Formula	Symmetry	observed	Method	Remark	Heat of formation [eV per atom]
rhombohedral KBiSTe	R3m	-	DFT (r2SCAN)	-	-0.82
Sc6SnGeN	F-43m	-	DFT (PBEsol)	-	-0.91
Rb2MoWBr12	R-3m	-	DFT (PBEsol)	-	-0.95
orthorhombic MgYPd	Pnma	-	PET-MAD-S 1.6 (machine-learned potential)	-	-0.70
orthorhombic Ti2Ni	Cmcm	Ti2Ni (Fd-3m): formation enthalpy -75.9 kJ/mol (solution calorimetry in liquid Al)	OFR2	doubtful: it includes the strain energy of another functional's geometry	-0.29
CaNi2O5	Cmcm	-	DFT (PBEsol)	not the ground state; doubtful	-1.13
rhombohedral Fe3AlGe	R-3m	-	MACE-MPA-0 (machine-learned potential)	-	-0.16
tetragonal Cs2Rb2OAt2	I4/mmm	-	DFT (PBEsol)	-	-1.34